Task: estimate the GW (G₀W₀@PBE) result for α-GeS (-2% uniaxial strain along [010]).
Answer: calculated smallest direct gap 1.465 eV
Experimentally, unstrained GeS (Pnma) has a smallest direct gap of 1.59 eV (single crystal, 295 K, photoreflectance).